DFT results

Crystal & Symmetry & Functional & Result & expt. \\
\hline
GaInSeS & P$\bar{3}$m1 & rev-vdW-DF2 & calculated smallest valence-to-conduction band separation at the same k-point 0.61 eV & - \\
TaLaTeO$_{6}$ & P321 & DFT-r2SCAN & calculated smallest valence-to-conduction band separation at the same k-point 2.53 eV & - \\
Bi$_{2}$IBr & C2/m & DFT-HSE06 & calculated smallest valence-to-conduction band separation at the same k-point 1.35 eV & BiBr0.5I0.5 (alloy, C2/m): band gap 0.1 eV (77 K, laser ARPES on cleaved) \\
CdCa$_{2}$As$_{2}$ & Cmc2$_{1}$ & DFT-HSE06 & calculated smallest valence-to-conduction band separation at the same k-point 1.58 eV & band gap 1.0 eV (UV/vis absorption) \\
LiMnSb & F-43m & DFT-HSE06 & calculated smallest valence-to-conduction band separation at the same k-point 1.49 eV & - \\
TlRbC$_{4}$O$_{4}$ & C2/m & DFT-r2SCAN & calculated smallest valence-to-conduction band separation at the same k-point 2.38 eV & - \\
germanium difluoride & Pnma & DFT-HSE06 & calculated smallest valence-to-conduction band separation at the same k-point 5.49 eV & - \\
zinc phosphorus trisulfide & C2/m & DFT-HSE06 & calculated smallest valence-to-conduction band separation at the same k-point 3.58 eV & - \\
Au$_{2}$NaCsTe$_{2}$ & Ibam & DFT-HSE06 & calculated smallest valence-to-conduction band separation at the same k-point 2.47 eV & - \\
KSnF3 & Pmmn & DFT-HSE06 & calculated smallest valence-to-conduction band separation at the same k-point 4.67 eV & - \\
titanium nitride fluoride & Imma & DFT-HSE06 & calculated smallest valence-to-conduction band separation at the same k-point 2.28 eV & - \\
InKGeTe$_{4}$ & I222 & DFT-HSE06 & calculated smallest valence-to-conduction band separation at the same k-point 0.94 eV & - \\
Ca$_{5}$Sb$_{2}$O$_{2}$ & I4/mmm & DFT-HSE06 & calculated smallest valence-to-conduction band separation at the same k-point 1.14 eV; ρ$_{calc}$ 3.68 g/cc; signed distance to the hull of all other phases (positive above) 118 meV per atom & - \\
RbTlPt3Se4 & Cm & DFT-HSE06 & calculated smallest valence-to-conduction band separation at the same k-point 1.66 eV & - \\
RaLiF$_{3}$ & P6$_{3}$/mmc & DFT-HSE06 & calculated smallest valence-to-conduction band separation at the same k-point 9.28 eV; ρ$_{calc}$ 7.02 g/cc; signed distance to the hull of all other phases (positive above) 27 meV per atom & - \\
SnAs$_{2}$S & Pmn2$_{1}$ & rev-vdW-DF2 & calculated smallest valence-to-conduction band separation at the same k-point 0.31 eV & - \\